Computed values

Compound & Space group & System & Method & Remark & Result & observed \\
\hline
scandium aluminum nitride (Sc$_3$AlN$_4$) & Cmmm & - & DFT-PBE & - & calculated largest energy gap near the Fermi level 0.255 eV; calculated energy gap between occupied and unoccupied states 0.255 eV & - \\
copper iron chloride (CuFeCl$_4$) & C2/m & - & rev-vdW-DF2 & - & average spacing between neighboring layers 5.750 angstrom & - \\
WRuO4 & Cmmm & (010) surface, 3.4 Å film & PW91 & - & mean density of states in a window of roughly ±0.2 eV centred on E$_F$ 1.225 states/eV per atom & - \\
B19 TiPd & Pmma & (001) surface, 9.8 Å film & SevenNet-l3i5 (machine-learned potential) & - & specific surface energy 1.36 J m-2 & - \\
monoclinic gallium(III) sulfide & Cc & - & RPBE & doubtful: it includes the strain energy of another functional's geometry & ΔE$_f$ -0.61 eV/atom & formation enthalpy = -1.07 eV/atom (298 K) \\
rubidium oxide (RbO) & Immm & (100) slab, 8.3 Å film & DFT-PBEsol & - & electron affinity χ 0.93 eV & - \\
Zn2GeP2Cl2 & C2 & sheet, 1 layer & revPBE+D3(BJ) & doubtful & electron affinity χ 3.67 eV & - \\
magnesium cadmium telluride (MgCdTe$_2$) & P3m1 & (11$\bar{2}$0) slab, 4.5 Å film & HSE06@PBE & - & calculated E$_{gap}$ 3.39 eV & - \\
MgZnO2 & Cm & Li substituting for Mg, under -2% of biaxial strain in the (10-10) plane, 25% Li & revPBE+D3(BJ) & doubtful: the moment doesn't fit the electron count, so bands are partly filled on this k-mesh & total spin magnetic moment of the cell 0.554 Bohr magnetons; highest spin magnetic moment among all atomic sites 0.121 Bohr magnetons & - \\
yttrium niobate (YNbO$_4$) & P2/c & - & DFT-PBE & - & calculated smallest valence-to-conduction band gap at the same k-point 3.657 eV & YNbO4 (monoclinic fergusonite, C2/c): band gap = 4.55 eV (powder, UV-vis diffuse reflectance) \\
HfNb2TiSi4 & R3m & neutral Si vacancy (next to 3 Hf and 3 Ti), 32-atom cell & vdW-DF-cx & - & mean density of states in a window of roughly ±0.4 eV centred on E$_F$ 0.598 states/eV per atom & - \\
SnGeSb$_4$Te$_5$S$_3$ & Cm & - & rev-vdW-DF2 & - & mean Te–neighbor distance (3 nearest neighbors) 3.001 angstrom; mean S–neighbor distance (3 nearest neighbors) 2.771 angstrom & - \\